Calculated properties

compound	symmetry	case	method	V/N [Å^3/atom]	lab value
ScAlO3	R3c	at 2.5 GPa	DFT-PBEsol	9.7	ScAlO3 (Pnma) at ambient pressure: volume = 9.30 Å³/atom (283 K, diffraction)